crystal; symmetry; case; theory; remark; result; measured
Cd1 Ge1 Te4 Tl2; I-42m, No. 121; -; DFT-PBEsol; -; "cell parameter a 8.318 Å; lattice parameter c 6.976 Å; mass per unit volume 7.598 g/cm^3; ⟨dNN⟩ 2.859 Å; minimum distance from Ge to its nearest neighbors 2.629 Å; d_max from Ge to its first coordination shell 2.629 Å"; a = 8.383, c = 7.077 Å (175 K, diffraction)
Ba1 Bi1 K1 O6 Ti1; F-43m, No. 216; pressurized to 12 GPa; DFT-HSE06; -; calculated smallest direct gap 2.470 eV; -
C2 In1 La6 Zn1; P4/mmm, No. 123; -; SevenNet-0 (machine-learned potential); -; bulk elastic modulus 51 GPa; -
CaCdBr4; P2/m; -3% uniaxial strain along [001]; GLLB-SC; -; calculated bandgap 5.1 eV; -
Al2 N5 Sc2 Y1; Immm, No. 71; -; SevenNet-0 (machine-learned potential); -; cell volume per atom 11 A^3/atom; -
C1 Ge3 Si2; Imm2, No. 44; pressurized to 5 GPa; MACE-MPA-0 (machine-learned potential); doubtful: it relaxed to a cell whose proportions differ from the given one's by over 8%; cell volume per atom 17 A^3/atom; -
rock salt ZnO; -; -; DFT-PBE; -; total energy with respect to the P42/mnm structure 126.5 meV per atom; -
SiGe; P3m1; +3% biaxial strain in the (0001) plane, other dimensions held; DFT-PBEsol; -; lowest ω_opt(Γ) (< 0 if imaginary) 56.37 cm⁻¹; -
TiSnWSe6; Cm; -; DFT (LDA); -; density of states N(E) averaged over approximately EF ± 0.2 eV 0.424 states/eV per atom; -
HfZrCl8; P-1; -; DFT-r2SCAN; -; calculated smallest direct gap 4.024 eV; -
C1 Si4; C2/m, No. 12; pressurized to 9 GPa; PET-OMAD-S (machine-learned potential); -; cell volume per atom 15 A^3/atom; -
tetragonal BaTiO3; P4mm; +1% biaxial strain in the (001) plane; DFT-PBE; without LO-TO splitting; ω_max(Γ) 552 cm⁻¹; unstrained BaTiO3 (P4mm): highest zone-centre phonon 515 cm⁻¹ (single crystal, Raman)
Bi1 Sb1 Se2 Te1; R3m, No. 160; biaxial ε∥ = -0.75%, (0001) plane; r2SCAN+D3(BJ); -; "strain energy Es 0.922 meV per atom; average in-plane stress (tensile positive) -0.645 GPa"; -
Ge2 Mo1 Si6 W3; C2/m, No. 12; biaxial ε∥ = -1%, (100) plane; DFT-PBE; -; "density of states N(E) averaged over approximately EF ± 0.4 eV 0.166 states/eV per atom; strain energy Es 4.481 meV per atom; average in-plane stress (tensile positive) -5.073 GPa"; -
Ba2ZnMoO6; Fm-3m; -; DFT (LDA); -; cell volume per atom 13 A^3/atom; -
La1 Na1 O6 Zr2; P4/mmm, No. 123; -; PBE+U; doubtful; directional harmonic mean hole mass ⟨1/mh*⟩⁻¹ 1.721 m0; -